We ran PBE+D4 on the (001) face of Hg3O2Cl2 [P21/c] (t_film = 16.0 Å) (remark: doubtful: the cells may differ in a second way, such as a distortion that only some of them made, so their differences needn't come from the stated change) and found that its calculated smallest direct gap is 1.717 eV. Experimentally, Mg0.5Zn0.5O (alloy) has a band gap of 4.5 eV (film, metastable solid solution). We ran HSE03 on MgZnO2 [P4/mmm] and found that its calculated band gap is 3.17 eV. In the lab, bulk LiNbO3 (R3c) shows a smallest direct gap of 3.8 eV (single crystal, optical absorption). We ran PBE0@PBE on the (001) face of LiNbO3 [C2/c] (t_film = 19.6 Å) and found that its calculated smallest direct gap is 5.186 eV. When the (010) face of PtNiGeSi [P21/m] (t_film = 5.4 Å) is calculated with DFT-PBE, the work function is 4.69 eV. We ran DFT-PBEsol on the (111) face of cubic Mg2Si (t_film = 7.3 Å) and found that its surface energy is 0.68 J/m². We ran optB88-vdW on an isolated sheet of α-TiCl3 [R-3] (1 monolayer) and found that its density of states within about 0.2 eV of the Fermi level is 0.729 states/eV per atom, its spin polarisation near the Fermi level is 99.99 % and its largest spin moment on one atom is 0.926 μB. We ran DFT-PBEsol on ZrCuSi2 [P4/nmm] and found that its density of states within about 0.2 eV of the Fermi level is 0.423 states/eV per atom. When the (100) face of TiO2-II [Pbcn] (t_film = 9.2 Å) is calculated with DFT-PBE, the mean distance to the nearest neighbour is 1.847 Å, the distance between the film's outermost nuclei is 8.938 Å and the shortest distance between two atoms is 1.779 Å. We ran r2SCAN+rVV10 on an isolated sheet of MnBi2Te4 [R-3m] (2-layer-thick film) (remark: not the ground state) and found that its largest spin moment on one atom is 4.423 μB. When BaPtSi3 [I4mm] is calculated with DFT-PBE, the density of states within about 0.4 eV of the Fermi level is 0.305 states/eV per atom. When Ge2CO2 [I-4m2] ((001) biaxial strain ε∥ = -0.5%, ordered-cell indexing) is calculated with PBE0@PBE, the calculated widest gap near the Fermi level is 3.483 eV and the calculated gap between filled and empty levels is 3.483 eV. When HfSi [P63/mmc] is calculated with DFT-PBEsol (remark: doubtful), the density of states within about 0.2 eV of the Fermi level is 0.293 states/eV per atom and the mean Fermi velocity is 4.895 10⁵ m/s. We ran AM05 on Ru5Pt3 [P-6m2] and found that its density of states within about 0.4 eV of the Fermi level is 1.063 states/eV per atom. We ran PBE+D3 on a neutral O-site vacancy (site 3 of 4) in Sn2GeSiO8 [Cmm2] (24-atom cell, chemical potentials of the pure elements) (remark: doubtful: it includes the strain energy of another functional's geometry) and found that its formation energy is 3.30 eV. In the lab, bulk ZnS (2H, P63mc) shows a band gap of 3.91 eV (2 K, gap at Gamma). We ran revTPSS on the (11-20) surface of wurtzite ZnS [P63mc] (11.3 Å film) and found that its calculated smallest direct gap is 2.812 eV. We ran WC on FePtPdNi [Pmmm] and found that its density of states within about 0.4 eV of the Fermi level is 0.928 states/eV per atom, its spin polarisation near the Fermi level is -48.73 % and its largest spin moment on one atom is 3.054 μB. When Co4AlFe3 [Im-3m] is calculated with PET-OMat-S (machine-learned potential), the volume is 11.6 Å³ per atom. We ran DFT-PBE on a sheet of TiSe2 (under +3% of biaxial strain in its plane) and found that its density of states within about 0.4 eV of the Fermi level is 0.249 states/eV per atom. We ran rev-vdW-DF2 on the (110) face of half-Heusler HfNiSi (t_film = 4.0 Å) (remark: doubtful: it includes the strain energy of another functional's geometry) and found that its surface energy is 2.44 J/m². When a neutral Y-site vacancy in YCoGa5 [P4/mmm] (28-atom host supercell) is calculated with DFT-PBE, the mean outward shift of the defect site's first shell of neighbours is -0.129 Å and the largest shift of a host atom is 0.164 Å. Experiment gives Sb2SeTe2 (alloy, R-3m) a band gap of 0.42 eV (98 K, FTIR). We ran DFT-HSE06 on Sb2SeTe2 [R3m] and found that its calculated band gap is 0.60 eV. When an isolated sheet of In2SeS [R3m] (1 monolayer) is calculated with RPBE+D3 (remark: doubtful), the electron affinity is 4.26 eV. In the lab, BiSI (Pnma) shows an ionisation energy of 6.1 eV (approximate, BiOI contamination on sample surface). When the (010) surface of demicheleite-(I) (BiSI) [Pnma] (8.3 Å film) is calculated with HSE06@PBE, the ionization potential is 6.64 eV. We ran DFT-PBE on SnGe [Fmmm] and found that its density of states within about 0.2 eV of the Fermi level is 0.397 states/eV per atom and its mean Fermi velocity is 8.877 10⁵ m/s. When GeSiO4 [P-421m] is calculated with DFT-PBEsol, the formation energy is -2.23 eV per atom. We ran DFT (LDA) on the (11-20) surface of GaAl3AsSb3 [R3m] (4.3 Å film) and found that its ionization potential is 5.24 eV. We ran rev-vdW-DF2 on a neutral Ta-site vacancy (next to 3 Ge and 7 Si) in Ta2W2Ge3Si5 [Pm] (24-atom cell, chemical potentials of the pure elements) (remark: doubtful: it includes the strain energy of another functional's geometry) and found that its formation energy is 3.14 eV. We ran DFT-PBEsol on the (110) face of Ni2GeSi [Pmm2] (t_film = 9.0 Å) and found that its work function is 4.75 eV. When Mg5Au [R32] is calculated with DFT-PBE, the formation energy is -0.21 eV per atom. When InMnO3 [P63/mmc] is calculated with DFT-PBEsol (remark: not the ground state), the lattice constant a is 3.360 Å and the lattice constant c is 11.75 Å. We ran DFT-PBEsol on the (001) face of MoSi [P213] (t_film = 4.8 Å) and found that its calculated band gap is 0.00 eV. We ran PBE+D3 on an isolated sheet of Sb2S3 [R-3m] (2-layer-thick film) and found that its electron affinity is 5.42 eV.